Experiment gives unstrained Sn (I4/mmm) a = 3.182, c = 5.831 Å (diffraction). Experiment gives unstrained Sn (β (white), I41/amd) a density of 7.31 g/cm³ (293 K). r²SCAN predicts that body-centered tetragonal elemental tin [No. 139] (-1.2% [100] uniaxial strain) has a unit-cell parameter c of 3.449 Å, a crystal density of 7.300 g/cm3, an average nearest-neighbor distance of 3.287 Å, a shortest Sn–neighbor distance in the first coordination shell of 3.287 Å, a longest Sn bond length in the first coordination shell of 3.449 Å and a mean ε_trans of 0.442 %. PBEsol gives ordered MnS0.5Se0.5 [No. 156] (+0.8% (10-10) biaxial strain) (remark: not the ground state) a unit-cell parameter c of 6.589 Å, a crystal density of 3.977 g/cm3, an average nearest-neighbor distance of 2.431 Å, a shortest Mn–neighbor distance in the first coordination shell of 2.399 Å, a longest Mn bond length in the first coordination shell of 2.548 Å and an out-of-plane strain normal to (10-10) of -0.935 %. PBEsol gives Mn3Cu3ZnAl5 [No. 99] (+1.6% [100] uniaxial strain) a unit-cell parameter c of 19.54 Å, a crystal density of 6.031 g/cm3, an average nearest-neighbor distance of 2.554 Å, a shortest Mn–neighbor distance in the first coordination shell of 2.543 Å, a longest Mn bond length in the first coordination shell of 2.819 Å and a mean ε_trans of -0.606 %. PBE gives LiAgC12 [No. 191] (remark: doubtful) a unit-cell parameter c of 11.62 Å and an average Ag-site bond length (18 nearest neighbors) of 4.198 Å. PBE gives Hf2CN [P4/mmm] (+2% biaxial strain in the (100) plane) a unit-cell parameter c of 4.681 Å, a crystal density of 12.76 g/cm3, an average nearest-neighbor distance of 2.308 Å, a shortest C–neighbor distance in the first coordination shell of 2.308 Å, a longest C bond length in the first coordination shell of 2.340 Å and an out-of-plane strain normal to (100) of -0.984 %. PBEsol gives Al2CTe [No. 160] (-2% [1-100] uniaxial strain) a unit-cell parameter c of 20.08 Å, a crystal density of 4.293 g/cm3, an average nearest-neighbor distance of 2.133 Å, a shortest Al–neighbor distance in the first coordination shell of 1.934 Å, a longest Al bond length in the first coordination shell of 2.101 Å and a mean ε_trans of 0.404 %. In the lab, unstrained Ru7B3 (P63mc) shows a density of 10.789 g/cm³ (X-ray). In the lab, unstrained Ru7B3 (hexagonal Ru7B3, P63mc) shows a = 7.467, c = 4.713 Å (X-ray diffraction). r²SCAN gives Ru7B3 [P63mc] (-2% biaxial strain in the (10-10) plane) a unit-cell parameter c of 4.616 Å, a crystal density of 11.02 g/cm3, an average nearest-neighbor distance of 2.118 Å, a shortest Ru–neighbor distance in the first coordination shell of 2.102 Å, a longest Ru bond length in the first coordination shell of 2.216 Å and an out-of-plane strain normal to (10-10) of 2.058 %. PBEsol gives Au2ZnO4 [No. 141] (remark: doubtful) a unit-cell parameter c of 11.64 Å. r²SCAN predicts that SrBaZr2O6 [No. 123] (+1.5% [100] uniaxial strain) has a unit-cell parameter c of 8.332 Å, a crystal density of 5.679 g/cm3, an average nearest-neighbor distance of 2.256 Å, a shortest Ba–neighbor distance in the first coordination shell of 2.972 Å, a longest Ba bond length in the first coordination shell of 3.006 Å and a mean ε_trans of -0.292 %. PBE gives LaYAl2O6 [I-42m] (-0.8% uniaxial strain along [100]) a unit-cell parameter c of 7.621 Å, a crystal density of 5.864 g/cm3, an average nearest-neighbor distance of 2.010 Å, a shortest Y–neighbor distance in the first coordination shell of 2.349 Å, a longest Y bond length in the first coordination shell of 2.349 Å and a mean ε_trans of 0.180 %. PBE+D3(BJ) gives LiBiO2 [No. 99] (+3% (100) biaxial strain) a unit-cell parameter c of 3.658 Å, a crystal density of 7.301 g/cm3, an average nearest-neighbor distance of 2.041 Å, a shortest Li–neighbor distance in the first coordination shell of 1.949 Å, a longest Li bond length in the first coordination shell of 2.036 Å and an out-of-plane strain normal to (100) of -3.575 %. PBE gives Pb3HfTi2O9 [No. 99] (remark: doubtful) a unit-cell parameter c of 13.74 Å. When AgNO3 (R-3c) is measured, a = 5.168, c = 16.903 Å (calcite type, 423 K). r²SCAN gives AgNO3 (silver(I) nitrate) [No. 167] (remark: doubtful) a unit-cell parameter c of 16.95 Å. PBEsol gives MnCoPd3Ni3 [No. 115] (+3% (100) biaxial strain) a unit-cell parameter c of 7.655 Å, a crystal density of 10.02 g/cm3, an average nearest-neighbor distance of 2.559 Å, a shortest Mn–neighbor distance in the first coordination shell of 2.572 Å, a longest Mn bond length in the first coordination shell of 2.664 Å and an out-of-plane strain normal to (100) of -4.043 %. Measurements on unstrained Cu2ZnSnS4 (I-4) find a = 5.455, c = 10.85 Å. Measurements on unstrained Cu2ZnSnS4 (tetragonal, I-4) find a density of 4.49 g/cm³ (directly measured density). PBE gives Cu2ZnSnS4 [I-4] (+1.5% uniaxial strain along [100]) a unit-cell parameter c of 10.88 Å, a crystal density of 4.443 g/cm3, an average nearest-neighbor distance of 2.347 Å, a shortest Zn–neighbor distance in the first coordination shell of 2.370 Å, a longest Zn bond length in the first coordination shell of 2.372 Å and a mean ε_trans of -0.560 %. PBE gives Sc2InAl2N5 [No. 166] (-2.4% (11-20) biaxial strain) a unit-cell parameter c of 37.19 Å, a crystal density of 5.336 g/cm3, an average nearest-neighbor distance of 2.108 Å, a shortest Sc–neighbor distance in the first coordination shell of 2.183 Å, a longest Sc bond length in the first coordination shell of 2.212 Å and an out-of-plane strain normal to (11-20) of 1.339 %. PBEsol gives FeNiTe2 [No. 164] (-3% (10-10) biaxial strain) a unit-cell parameter c of 5.057 Å, a crystal density of 9.287 g/cm3, an average nearest-neighbor distance of 2.532 Å, a shortest Ni–neighbor distance in the first coordination shell of 2.528 Å, a longest Ni bond length in the first coordination shell of 2.643 Å and an out-of-plane strain normal to (10-10) of 2.800 %. PBEsol predicts that ordered Sn0.5Si0.5O2 [No. 44] (remark: doubtful) has a unit-cell parameter c of 9.722 Å. Measurements on unstrained K3NaS2O8 (aphthitalite, P-3m1) find a density of 2.69 g/cm³. Measurements on unstrained K3NaS2O8 (P-3m1) find a = 5.67, c = 7.34 Å. PBEsol gives aphthitalite (K3NaS2O8) (-1.2% (10-10) biaxial strain) a unit-cell parameter c of 7.206 Å, a crystal density of 2.765 g/cm3, an average nearest-neighbor distance of 1.796 Å, a shortest Na–neighbor distance in the first coordination shell of 2.330 Å, a longest Na bond length in the first coordination shell of 2.374 Å and an out-of-plane strain normal to (10-10) of 0.756 %. PBEsol predicts that Sr2ZrSnO6 [I4/m] (-2.4% biaxial strain in the (100) plane) has a unit-cell parameter c of 8.060 Å, a crystal density of 6.089 g/cm3, an average nearest-neighbor distance of 2.138 Å, a shortest Sn–neighbor distance in the first coordination shell of 2.005 Å, a longest Sn bond length in the first coordination shell of 2.063 Å and an out-of-plane strain normal to (100) of 1.962 %. PBE gives HfSSe [No. 160] (+2% [1-100] uniaxial strain) a unit-cell parameter c of 18.26 Å, a crystal density of 6.397 g/cm3, an average nearest-neighbor distance of 2.601 Å, a shortest Hf–neighbor distance in the first coordination shell of 2.551 Å, a longest Hf bond length in the first coordination shell of 2.715 Å and a mean ε_trans of -0.411 %. PBE gives ordered Ge1.5Si1.5N4 [No. 146] (+1.2% (10-10) biaxial strain) a unit-cell parameter c of 5.865 Å, a crystal density of 4.540 g/cm3, an average nearest-neighbor distance of 1.781 Å, a shortest Ge–neighbor distance in the first coordination shell of 1.826 Å, a longest Ge bond length in the first coordination shell of 1.890 Å and an out-of-plane strain normal to (10-10) of -0.781 %. PBEsol gives Ba3ZrTi2Se9 [No. 99] (-2.4% (100) biaxial strain) a unit-cell parameter c of 14.86 Å, a crystal density of 5.724 g/cm3, an average nearest-neighbor distance of 2.664 Å, a shortest Zr–neighbor distance in the first coordination shell of 2.497 Å, a longest Zr bond length in the first coordination shell of 2.667 Å and an out-of-plane strain normal to (100) of 2.057 %. PBE+D3(BJ) gives AlBN2 [No. 156] (remark: doubtful) a unit-cell parameter c of 20.46 Å.